Simulation summary

According to DFT-r2SCAN, Ti6CoZn in I4/mmm, no. 139 has a volume per atom of 16 Å3/atom.

According to DFT-r2SCAN, HfTi2InN in P4/mmm, no. 123 has a volume per atom of 16 Å3/atom.

According to r²SCAN+rVV10, C9H4OF4 in P1, no. 1 has a volume per atom of 10 Å3/atom. When it is measured, the volume is 11.08 Å³/atom (120 K, diffraction).

At the DFT-r2SCAN level, RaAc2PdO5 in P4/mbm, no. 127 shows a volume per atom of 17 Å3/atom.

According to DFT-r2SCAN, BaMg2Ge2 in P4/nmm has a volume per atom of 25 Å3/atom. In the lab, BaMg2Ge2 (I4/mmm) shows a volume of 24.71 Å³/atom (diffraction).

According to DFT-r2SCAN, LaMgPt2Ge2 in P-3m1 has a volume per atom of 20 Å3/atom.

According to DFT-r2SCAN, ordered BaMg0.8Zn0.2 in P4/mmm, no. 123 has a volume per atom of 40 Å3/atom.

At the r²SCAN+rVV10 level, BaZnSbI in R-3m, no. 166 shows a volume per atom of 36 Å3/atom.